Calculated properties

compound  space group  case  theory  calculated Eg [eV]  expt.
ZrSi5C6  No. 156  -  RPBE  0.95  -
wurtzite AlN  -  -  GW (G0W0@PBE)  5.65  band gap 6.2 eV (2H, direct)
Ba4Cu2O3Se3  Cm  -  HSEsol  0.72  -
Li7Ag2N3  R-3m  -  DFT-HSE06  1.52  -
GaAl2As2Sb  Imm2  -  DFT-PBEsol  0.98  -
SnMgGe2N4  No. 8  under an applied pressure of 20 GPa  DFT-PBEsol  0.86  -
TiCoTa  No. 156  constrained to the TaCoMo lattice  AM05  0.00  -
GeSe  No. 63  -  HSE06@PBE  0.79  GeSe (orthorhombic, Pnma): band gap 1.16 eV
Ru2Ba3O7  No. 139  -2% [001] uniaxial strain  DFT-PBEsol  0.00  -
Pb2Si4CGe5  No. 156  -  DFT (LDA)  0.00  -
MnFeB2  P21/m  +1% biaxial strain in the (001) plane, other dimensions held  DFT-PBE  0.00  -
GaBNSb  No. 25  under an applied pressure of 1.5 GPa  SCAN  0.00  -
CuAgCl2  No. 166  under an applied pressure of 12 GPa  PBE+D3  0.22  -
GeSi5  No. 156  -  GW (G0W0@LDA)  1.03  -
Zr3GeO8  No. 121  +1.6% (001) biaxial strain  HSE06@PBE  5.88  -
TiHf3N4  No. 221  -1.5% (001) biaxial strain  optB88-vdW  0.00  -
VMnP2  No. 31  -  DFT-r2SCAN  0.00  -
Na3As-type Li3P  -  under biaxial strain of +1% in the (11-20) plane, other dimensions fixed  GW (G0W0@PBE)  1.51  -
TaBiTe4  No. 31  -1.6% (001) biaxial strain  PBE+D3(BJ)  0.00  -
SnPbCl4  No. 166  -2.4% (11-20) biaxial strain  PBE0@PBE  4.56  -
ZrSiO4  No. 113  -  HSE06@PBE  4.76  ZrSiO4 (I41/amd): band gap 7.1 eV (estimate from synchrotron-excited luminescence spectra)
Al3ScN4  No. 221  under an applied pressure of 8 GPa  PW91  2.05  -
VCrP2  No. 44  -  DFT-PBE  0.00  -
AlGaAs2  P3m1  on the lattice of AlGaP2  PBE+D3(BJ)  1.24  -